- Sc3CoC4(100) surface [Immm], slab thickness = 8.5 Å: DFT-PBEsol WF 3.94 eV
- NbVC [P3m1], (11-20) surface, 4.5 Å film: DFT (LDA) WF 3.81 eV
- TaTiB2(10-10) surface [R-3m], slab thickness = 5.6 Å: AM05 WF 3.74 eV
- GdScSi2(010) surface [Amm2], slab thickness = 12.5 Å: DFT-PBE WF 3.60 eV
- MnP-type PtSi(100) surface, slab thickness = 8.4 Å: DFT-PBEsol WF 5.01 eV [experimental value: PtSi (Pnma): work function 5.4 eV (approximate mid-value of reported values)]
- fluorite-type PtAl2(110) surface, slab thickness = 4.2 Å: DFT-PBE WF 4.52 eV
- Ca2CuO2Cl2(100) surface [I4/mmm], slab thickness = 3.8 Å: DFT-PBE WF 5.35 eV
- AlNbN2(11-20) surface [R-3m], slab thickness = 5.8 Å: DFT (LDA) WF 4.07 eV
- SrFePdGe2(100) surface [I-4m2], slab thickness = 4.2 Å: DFT-PBEsol WF 3.75 eV
- BaCr2As2(101) surface [I4/mmm], slab thickness = 3.8 Å: DFT-PBEsol (remark: not the ground state) WF 3.95 eV
- LuZrSb [I4/mmm], (100) surface, 8.5 Å film: DFT (r2SCAN) WF 3.78 eV
- B2 TiFe(110) surface, slab thickness = 12.4 Å: DFT-PBE (remark: doubtful) WF 4.41 eV
- CrVP2(010) surface [Imm2], slab thickness = 7.9 Å: DFT-PBE (remark: doubtful) WF 4.75 eV
- MoGe2(001) surface [Pnma], slab thickness = 4.3 Å: DFT (LDA) WF 4.08 eV
- PdNiGeSi, (100) film, about 8 Å thick (on the ordered crystal's own axes), with Zr for the outermost Ge: DFT-PBE WF 3.88 eV
- HfMoN2(11-20) surface [P-6m2], slab thickness = 3.6 Å: DFT (r2SCAN) WF 3.09 eV
- RuNiAl2, thin (110)-oriented layer, thickness of about 10 Å, with substitution of the outermost Al by Co: DFT (r2SCAN) (remark: doubtful) WF 4.88 eV
- Ti2VC2N(110) surface [I4mm], slab thickness = 8.4 Å: DFT-PBEsol WF 3.72 eV
- FeB-type LaSi(001) surface, slab thickness = 8.9 Å: PBE+D3(BJ) WF 3.26 eV
- TaNbCP [P-6m2], (11-20) surface, 4.0 Å film: DFT-PBEsol WF 4.67 eV
- Mn2CdSi [P4/mmm], (110) surface, 3.9 Å film: DFT-PBEsol WF 4.36 eV
- WPBr [R3m], 2D form, number of layers: 3: DFT (LDA) (remark: doubtful) WF 5.79 eV
- tetragonal rutile VO2(100) surface, slab thickness = 6.9 Å: DFT-PBE WF 5.75 eV [experimental value: VO2 (P21/c): work function 4.81 eV]
- hcp Ru [P63/mmc], (0001) surface, 4.3 Å film: DFT-PBEsol WF 5.22 eV [experimental value: work function 5.4 eV ((0001) face)]